Computed values

crystal  space group  system  theory  volume [Å³ per atom]  experiment
Cs2Ni5Co2O6(AsO4)2  P-1  -  r2SCAN+U+rVV10  13.1  -
WPd<sub>8</sub>  I4/mmm, #139  -  DFT-r2SCAN  14.9  -
GdCuMg<sub>14</sub>Se<sub>16</sub>  Fmm2, #42  -  DFT-r2SCAN  20.9  -
Cd15SnGe16N32  P1  no spin  r2SCANh  13.1  -
RaCd30S31  R-3  -  r2SCANh  20.6  -
Sc6WO12  R-3  -  DFT-r2SCAN  11.3  volume = 11.66 Å³/atom (diffraction)
TiNiAl<sub>5</sub>  P4/mmm, #123  -  DFT-r2SCAN  15.2  -
Hf<sub>3</sub>Zn<sub>2</sub>C<sub>2</sub>  R-3m, #166  -  DFT-r2SCAN  15.1  -
ordered In<sub>1.5</sub>Al<sub>0.5</sub>O<sub>3</sub>  Pna2<sub>1</sub>, #33  -  DFT-r2SCAN  12.4  -
KIr<sub>4</sub>Si<sub>3</sub>  P4/mmm, #123  -  DFT-r2SCAN  18.0  -
Hf<sub>2</sub>Zr<sub>6</sub>B<sub>5</sub>AsN<sub>4</sub>  P6<sub>3</sub>/mmc, #194  -  DFT-r2SCAN  12.4  -
ScNi3  Cmcm  -  DFT-r2SCAN  12.8  -
HfGa2Al  P4/mmm  -  DFT-r2SCAN  16.7  -
Pt<sub>4</sub>Si  Cmmm, #65  -  DFT-r2SCAN  15.4  -
ZrTe<sub>2</sub>O<sub>8</sub>  P2, #3  -  DFT-r2SCAN  12.9  -
NiHg3Pb  R-3m  -  DFT-r2SCAN  23.5  -
ThCu<sub>2</sub>Zn<sub>3</sub>  P6/mmm, #191  -  DFT-r2SCAN  16.4  -
Rb<sub>2</sub>TiCl<sub>4</sub>  C2/c, #15  -  r2SCAN+U  29.9  -
Nd<sub>3</sub>Ni<sub>2</sub>In<sub>2</sub>Sn<sub>5</sub>  Cmmm, #65  -  DFT-r2SCAN  23.9  -
FeV<sub>2</sub>O<sub>4</sub>  Fd-3m, #227  -  r2SCAN+U  10.9  volume = 10.79 Å³/atom (diffraction)
Cu<sub>8</sub>HfTa<sub>7</sub>O<sub>24</sub>  P2, #3  -  DFT-r2SCAN  13.8  -
Hf<sub>3</sub>Sn<sub>2</sub>N<sub>2</sub>  P-3m1, #164  -  DFT-r2SCAN  16.6  -
aluminum oxyfluoride (AlOF)  Pnma, #62  -  r2SCAN+rVV10  10.0  -
ordered TlMg<sub>6</sub>Zn<sub>6</sub>Te<sub>6.5</sub>Se<sub>6.5</sub>  R3, #146  -  HSEsol  27.7  -